DFT results

Task: estimate the r2SCAN+U result for BaY2ZnO5 (space group Pnma) (no spin).
Answer: atomic volume 14 Å³/atom
Experimentally, BaY2ZnO5 (Pnma) has a volume of 13.81 Å³/atom (diffraction).

Task: estimate the HSE06 result for the barium niobium oxide Ba4Nb2O9 (space group P321, #150).
Answer: ε(0) 18

Q: What does r2SCAN+rVV10 give for the lead silicide PbSi3 (space group P-4m2, #115)?
A: The visible light transmittance of a film 10 nm thick is 23 %, the −Re(ε)/Im(ε) at a wavelength of 1550 nm is 0.00, the reflectivity at 1550 nm is 38 % and the absolute reflectance anisotropy between polarizations at 1550 nm is 1 points.

Task: estimate the r2SCAN+U result for ZnFe2V3O11 (space group P-1).
Answer: volumetric mass density 4.03 g/cm^3 and E_hull (compound itself excluded from the hull) 18 meV/atom

Task: estimate the Boltzmann equation in r2SCAN result for Ge3La6N2 (space group I4/mmm, #139) (remark: without scattering by electrons; metallic, and in good metals electrons carry most of the heat; the lattice part leaves out scattering by electrons, so may be too high).
Answer: ratio of the largest to the smallest principal lattice thermal conductivity at 300 K calculated with r2SCAN 1.55, minimum over directions of the r2SCAN lattice thermal conductivity (LTC) at 300 K 1.16 W/(m·K) and r2SCAN BTE lattice thermal conductivity at 300 K, averaged over x, y and z 1.59 W/(m·K)

Q: What does r2SCAN+rVV10 give for Ba2Ag2Sn intermetallic (space group C2/c, #15)?
A: The calculated VBM–CBM gap is 0.0 eV.

Q: What does r2SCAN give for the potassium palladium selenide KPd6Se2 (space group P4/mmm, #123)?
A: The ΔH_f is -0.4 eV atom⁻¹.

Task: estimate the HSE06 result for Ba3Cl4F4Pb (space group P4mm, #99).
Answer: calculated VBM–CBM gap 6.2 eV

Task: estimate the r2SCAN+rVV10 result for AsBrSr2 (space group R-3m, #166).
Answer: κ_ph,a (300 K, r2SCAN BTE) 2.46 W/(m·K), r2SCAN lattice thermal conductivity κ_L in the b direction at 300 K from the phonon Boltzmann equation 2.46 W/(m·K), c-axis lattice thermal conductivity at 300 K from the Boltzmann transport equation with r2SCAN 1.46 W/(m·K), κ-weighted median phonon MFP (r2SCAN, BTE, 300 K) 12.5 nm, isotropic average of the lattice thermal conductivity tensor at 300 K without isotopic disorder (phonon Boltzmann equation, r2SCAN meta-GGA) 2.14 W/(m·K) and four-phonon (4ph) share of scattering among the phonons responsible for heat transport at 300 K from the Peierls–Boltzmann equation in r2SCAN 20.8 %

Task: estimate the r2SCAN result for the gallium sulfide Ga2S3 (space group R-3c, #167).
Answer: maximum directional lattice thermal conductivity at 300 K from the Boltzmann transport equation with r2SCAN 3.90 W/(m·K)

Task: estimate the r2SCAN result for F3O3V2 (space group P1, #1).
Answer: volumetric mass density 3.37 g/cm^3 and E_coh 5.36 eV atom⁻¹

Q: What does HSE06 give for the strontium tungsten oxide Sr3W2O9 (space group R-3c, #167)?
A: The ΔH_f is -2.7 eV atom⁻¹.

Task: estimate the r2SCAN+rVV10 result for the niobium telluride NbTe3 (space group P21/m, #11).
Answer: atomic volume 27 Å³/atom

Q: What does r2SCAN give for a (100) slab of cubic O3SnSr (space group Pm-3m, #221)?
A: The surface energy is 1.3 J/m².

Task: estimate the Boltzmann equation in r2SCAN result for α-AgGaO2 (space group R-3m).
Answer: coherence fraction κ_C/(κ_P + κ_C) at 300 K from r2SCAN BTE calculations 0.73 %, ratio of κ_L in the most conductive direction to that in the least conductive at 300 K (Boltzmann transport, r²SCAN) 1.42, lattice contribution to the thermal conductivity along the least conducting axis at 300 K, calculated by solving the BTE with the r²SCAN functional 20.37 W/(m·K), average phonon linewidth-to-frequency ratio at 300 K from the Boltzmann transport equation with r2SCAN 1.50 % and κ_l,avg at T = 300 K (r²SCAN) 23.2 W/(m·K)

Task: estimate the r2SCAN+rVV10 result for Hf3O8Si (space group P-43m, #215).
Answer: shear modulus of elasticity 103 GPa and Young's modulus 272 GPa

Task: estimate the HSE06 result for S2Sc2Se (space group Immm, #71).
Answer: calculated VBM–CBM gap 2.1 eV

Q: What does r2SCAN, from the Fermi surface give for CaIrIn4 (space group Pmma)?
A: The mean free-carrier plasma frequency ω_pl is 3.54 eV.

Task: estimate the a model fitted to full electron-phonon transport (PBEsol, on bands fitted to HSE06's) result for the cesium erbium oxide CsErO2 (space group P63/mmc, #194).
Answer: maximum n-type power factor (direction-averaged, from a model fitted to full matrix elements) 6.2 μW/(cm K²)

Task: estimate the r2SCAN result for Sr2CaSbO6 (space group P21/c).
Answer: ΔH_f -2.5 eV atom⁻¹

Task: estimate the vdW-DF-cx result for ThCu3 intermetallic (space group Cmcm, #63).
Answer: atomic volume 17 Å³/atom

Q: What does Boltzmann equation in r2SCAN, with Hg's mass set to 60.7 give for Hg2GeSiP4 (space group I-4) (temperature: 300, mass of: Hg, mass: 60.7)?
A: The relative coherence contribution to the lattice thermal conductivity at 300 K (BTE, r2SCAN, one element's mass changed) is 1.95 %, the Γ_4ph/Γ_total of heat-carrying phonons at 300 K (r2SCAN, BTE, mass of one element changed) is 17.7 %, the κ-weighted median phonon MFP at 300 K with mass substitution on one element (Boltzmann transport, r2SCAN meta-GGA) is 170.7 nm, the κ_ph,a (300 K, r2SCAN BTE, modified mass for one atomic species) is 5.59 W/(m·K), the κ_L along b at 300 K (r2SCAN, phonon BTE, modified mass for one element) is 5.59 W/(m·K) and the c-axis lattice thermal conductivity at 300 K from the Boltzmann transport equation in r2SCAN with the atomic mass of one element altered is 5.23 W/(m·K).

Q: What does r2SCAN give for the (100) surface of La2CoO4 (space group P42/ncm)?
A: The surface energy is 1.0 J/m².

Task: estimate the r2SCAN result for CHf3N2 (space group Immm, #71).
Answer: ΔH_f -1.7 eV atom⁻¹